First-principles data

Q: What does HSEsol give for the V_Ge^{0} defect (site 4 of 5) in SiGe5N8 in No. 6 (periodic cell with 28 atoms)?
A: The computed largest energy gap near the Fermi level is 1.562 eV, the computed E_LUMO − E_HOMO is 0.000 eV, the total magnetic moment per cell is 4 Bohr magnetons and the maximum spin magnetic moment on a single atom is 0.802 Bohr magnetons.

Q: What does PBE give for a nanosheet of SnHfPtSe6?
A: The electron affinity (EA) is 4.91 eV.

Q: What does PBE give for the Ni_Si defect (next to 1 Mo, 5 Si and 4 W) in W3MoSi8 in No. 47 (substituted fraction x = 1/16)?
A: The lattice parameter a is 3.208 Å, the unit cell dimension b is 6.423 Å, the c-axis lattice parameter is 7.959 Å, the doped-site bond distance d_avg, averaged over the 10 nearest neighbours is 2.602 Å and the relative change in volume per atom is -0.160 %.

Task: estimate the PBEsol result for the Ti2SnGeO8(010) surface in No. 71 (slab thickness = 9.8 Å).
Answer: ionization energy 7.47 eV

Task: estimate the LDA result for hcp Pb in P63/mmc.
Answer: volume 29.4 Å³ per atom
As measured, it has a volume of 29.31 Å³/atom (diffraction).

Task: estimate the PET-OMat-S (machine-learned potential) result for HfTiBN in R3m.
Answer: compression modulus 209 GPa

Task: estimate the rigid-ion Morse (force field) result for the A-type scandium sesquioxide(0001) surface (slab thickness = 5.6 Å).
Answer: γ_surf 0.53 J m⁻²

Task: estimate the PBEsol result for the (010) surface of ZrTiSi2 in Pmn21 (6.7 Å film).
Answer: work function φ 2.74 eV

Task: estimate the optB86b-vdW result for the La_Th defect in half-Heusler ThPtSn (substituted fraction x = 1/8).
Answer: computed largest energy gap near the Fermi level 0.645 eV and computed E_LUMO − E_HOMO 0.000 eV

Q: What does PBE give for the V_Si^{0} defect (5-fold site) in BaPtSi3 in No. 107 (pure-element reservoirs, 25-atom supercell) (remark: doubtful: it includes the strain energy of another functional's geometry)?
A: The formation energy is 1.14 eV.

Task: estimate the PBE result for the Ga2PAs(100) surface in No. 31 (slab thickness = 3.9 Å).
Answer: electron affinity (EA) 3.69 eV

Q: What does LDA give for the SnSi2(100) surface in No. 119 (4.1-Å-thick slab passivated with hydrogen)?
A: The electron affinity (EA) is 3.67 eV.

Q: What does SevenNet-l3i5 (machine-learned potential) give for Ta3Ge2Si4 in No. 21?
A: The volume is 15.3 Å³ per atom.

Q: What does LDA give for TiZrO4 in No. 4?
A: The volume is 10.3 Å³ per atom.

Q: What does PBEsol give for C14 CaMg2?
A: The volumetric mass density is 1.777 g cm⁻³, the average nearest-neighbour interatomic distance is 3.229 Å, the lattice parameter a is 6.191 Å, the c-axis lattice parameter is 9.986 Å and the average distance from Ca to its 16 nearest neighbors is 3.653 Å.
In experiments on it, a = 6.253, c = 10.143 Å (diffraction).

Task: estimate the PBEsol result for the (10-10) surface of NiAs-type NiTe in P63/mmc (10.3 Å film).
Answer: computed bandgap energy 0.00 eV

Q: What does HSE06 give for the InAlP2(11-20) surface in No. 156 (slab thickness = 6.0 Å)?
A: The ionization energy is 6.02 eV.

Task: estimate the PBEsol result for the MgGaN(100) surface in No. 129 (slab thickness = 4.8 Å).
Answer: average nearest-neighbour interatomic distance 1.914 Å, z_max − z_min of the slab's atomic positions 3.788 Å and min. internuclear distance 1.805 Å

Q: What does vdW-DF-cx give for the Al_Pt defect (next to 6 Se) in PtSSe in No. 156 (substituted fraction x = 1/8) (remark: doubtful)?
A: The total magnetic moment per cell is 0.002 Bohr magnetons and the maximum spin magnetic moment on a single atom is 0.000 Bohr magnetons.

Q: What does PBEsol give for the Ag2CoSn(110) surface in No. 216 (slab thickness = 9.0 Å)?
A: The density of electronic states g(E) within roughly 0.2 eV on either side of the Fermi level is 1.032 states/eV per atom, the spin polarisation of the electronic states near the Fermi level is -53.30 % and the maximum spin magnetic moment on a single atom is 1.119 Bohr magnetons.

Task: estimate the MS2 result for Mn2ZrSnO6 in No. 146 (remark: not the ground state).
Answer: magnetic moment per atom 1.00 μB per atom

Q: What does rev-vdW-DF2 give for WMoTe4 in No. 8?
A: The lattice parameter a is 14.28 Å, the unit cell dimension b is 3.541 Å, the c-axis lattice parameter is 6.135 Å, the volumetric mass density is 8.548 g cm⁻³, the average nearest-neighbour interatomic distance is 2.733 Å and the cell angle beta (conventional cell) is 98.25 deg.

Q: What does rVV10 give for a nanosheet of SnBiSbS4 in No. 160 (1 layer thick)?
A: The computed bandgap energy is 0.72 eV.

Task: estimate the SevenNet-l3i5 (machine-learned potential) result for the Mo_Al^{0} defect in Mo6GaAl in No. 200 (pure-element reservoirs, 32-atom supercell).
Answer: formation energy 1.24 eV